Computed values

r2SCAN meta-GGA run on SnWO4 (tin tungstate) (I4_1/a, no. 88) finished: ε∞ = 5.50, wavenumber of the lowest optical phonon at the Γ point = -61 cm^-1, maximum zone-center phonon frequency with LO-TO splitting = 900 cm^-1
HSE06 hybrid DFT run on Sr3Sb2O2Te4 (C2/m, no. 12) finished: calculated band gap = 1.73 eV
r2SCAN, from the optical spectrum run on Sc2InC MAX phase finished: plasma frequency of the conduction electrons = 4.08 eV
DFT (PBEsol) run on PbMo2O6 (Fm-3m, no. 225) finished: net spin moment = 0.00 μB/atom
anisotropic Eliashberg theory in PBEsol run on Li2PdIn (F-43m, no. 216) finished: anisotropic Eliashberg Tc = 0.1 K
r2SCAN+rVV10 run on Ba2CdSe3 (Pnma, no. 62) finished: calculated smallest direct band-gap energy Eg,dir = 2.16 eV
a symmetry test for piezoelectricity run on rock salt barium oxide finished: maximum piezoelectric energy-harvesting FOM (e31,f)²/(ε_0ε_r) = 0.0 GPa, dh = 0.0 pC/N, max. piezoelectric shear coefficient d_shear = 0.0 pC/N, max. thickness-shear k² = 0.0 %
a thermal average over PBEsol's bands (fitted to HSE06's, with spin-orbit coupling) run on Pb2TeI2 (P-3m1, no. 164), carriers: electrons finished: m*_cond (electrons, HSE06 bands) = 0.138 m₀
DD-r2SCANH with spin-orbit coupling run on La2O2Se (lanthanum oxyselenide) (P-3m1, no. 164) finished: calculated band gap = 3.79 eV
r2SCAN meta-GGA run on ZnH4C4O4 (zinc succinate) (C2, no. 5) finished: average screening-induced shift of the carbon 1s level = 1.77 eV
r2SCAN meta-GGA run on OsPS (P21/c) finished: D_calc = 9.23 g/cm³, decomposition energy (negative if stable) = 74 meV per atom, cohesive energy = 5.39 eV/atom; vs expt.: density 9.24 g/cm³ (arsenopyrite type, 298 K, X-ray density)
r2SCAN meta-GGA run on Tl3NbO4 (Imm2, no. 44) finished: CBM effective mass = 0.75 m₀
r2SCAN meta-GGA run on Na2PbSnF6 (R3, no. 146) finished: D_calc = 5.09 g/cm³, cohesive energy = 4.01 eV/atom
r2SCAN meta-GGA run on Rb4LiGaO4 (I222, no. 23) finished: formation enthalpy = -1.66 eV/atom
HSE06 hybrid DFT run on scheelite SrWO4 (I41/a) finished: calculated smallest direct band-gap energy Eg,dir = 6.18 eV, D_calc = 6.26 g/cm³, decomposition energy (negative if stable) = -134 meV per atom; vs expt.: density 6.35 g/cm³ (scheelite, calculated from X-ray cell)
r2SCAN+D4 run on NbOCl3 (niobium oxytrichloride) (Imm2, no. 44) finished: formation enthalpy = -1.97 eV/atom; vs expt.: NbOCl3 (P42/mnm): formation enthalpy -879.5 kJ/mol, or -1.823 eV/atom (298 K)
r2SCAN meta-GGA run on BeCN2 (Fmm2, no. 42) (remark: without LO-TO splitting) finished: top zone-centre optical mode = 2277 cm^-1
DFT (PBEsol) run on Ti3SnB4 (P-6m2) finished: resistivity ρ at 300 K = 12.5 μΩ cm
r2SCAN meta-GGA run on Ba3Cd (P4/mmm, no. 123) finished: cell volume per atom = 52.3 Å³/atom
r2SCAN meta-GGA run on Sc3Mg (P6_3/mmc, no. 194) (remark: the magnetic order is undecided) finished: largest atom-resolved magnetic moment = 0.39 Bohr magnetons, μ_0M_s = 0.21 T, magnitude of the spin polarisation P at the Fermi energy = 23 %, energetic preference for ferromagnetism over the lowest-lying alternative ordering = 2 meV per magnetic atom
DFT (PBE) run on RbCu2Si (P-6m2) finished: net spin moment = 0.00 μB/atom
DFT-LDA run on CaTiO3 (calcium titanate) (Pnma, no. 62) finished: formation enthalpy = -3.54 eV/atom; vs expt.: formation enthalpy -1660.6 kJ/mol (298 K)
r2SCAN meta-GGA run on MgSiO3 (Pbcn) finished: cell volume per atom = 10.7 Å³/atom; vs expt.: volume 10.75 Å³/atom (diffraction)
r2SCAN+rVV10 run on Na2SrSnS4 (Fmm2, no. 42) (remark: without LO-TO splitting) finished: top zone-centre optical mode = 356 cm^-1
the Bethe-Salpeter equation (on r2SCAN's bands) run on Cs2NiI4 (P4/mmm, no. 123) finished: singlet–triplet energy gap ΔEST = 876.9 meV, BSE-calculated electron–hole binding energy of the lowest-lying spin-singlet exciton = 1.618 eV
r2SCAN meta-GGA run on rock salt lanthanum monotelluride (Fm-3m, no. 225) finished: 300 K resistivity of 8-nm-wide square nanowires calculated with the r²SCAN functional = 42.5 μΩ cm
DFT (PBEsol) run on WP (tungsten phosphide) (I4_1md, no. 109) finished: formation enthalpy = -0.46 eV/atom
r2SCAN meta-GGA run on NaBaAlF6 (F-43m, no. 216) finished: calculated smallest direct band-gap energy Eg,dir = 8.31 eV
HSE06+D3 run on KC2N3 (potassium dicyanamide) (P2/c, no. 13) finished: calculated smallest direct band-gap energy Eg,dir = 4.61 eV, D_calc = 2.27 g/cm³, decomposition energy (negative if stable) = 7 meV per atom
r2SCAN+rVV10 with independent particles and HSE06's gap run on Cs2BaO2 (Pbcn) finished: high-frequency dielectric constant ε∞ in the independent-particle approximation = 3.64, V-number = 20.0, difference in optical absorption threshold between polarizations = 0.18 eV, theoretical maximum solar cell efficiency for a film 500 nm thick = 0.3 %, linear absorption coefficient at a wavelength of 589 nm = 0.00 per μm
r2SCAN+rVV10 run on half-Heusler MgPtSb (F-43m, no. 216) finished: net spin moment = 0.00 μB/atom
r2SCAN meta-GGA run on NaRhIn2 (Cmcm, no. 63) finished: formation enthalpy = -0.31 eV/atom